Task: estimate the HSE06@PBE result for orthorhombic Na2S3 (Cmc21).
Answer: calculated lowest direct bandgap 2.267 eV

Task: estimate the PBE0 result for tetragonal SnSi2Ge3 (I-4m2) (-1.5% (001) biaxial strain).
Answer: calculated lowest direct bandgap 1.481 eV

Q: What does PBEsol give for tetragonal SiO2 (P41212) (P = 4 GPa)?
A: The calculated lowest direct bandgap is 5.779 eV.
Experimentally, SiO2 (P42/mnm) at ambient pressure has an optical gap of 8.75 eV (single crystal, 290 K, optical absorption threshold).

Task: estimate the PBEsol result for rhombohedral FeBiO3 (R3c) (remark: doubtful).
Answer: calculated lowest direct bandgap 0.995 eV

Task: estimate the PBE0 result for W2STe3 (P3m1).
Answer: calculated lowest direct bandgap 1.638 eV

Task: estimate the PBEsol0 result for rhombohedral Ta2LiNaS6 (R32).
Answer: calculated lowest direct bandgap 1.066 eV

Task: estimate the HSE06@PBE result for Na3BaLuSe4 (P-43m) (+1% uniaxial strain along [001]).
Answer: calculated lowest direct bandgap 3.414 eV

Task: estimate the LDA result for ScGe2SbTe5 (P3m1) (-1% biaxial strain in the (0001) plane).
Answer: calculated lowest direct bandgap 0.436 eV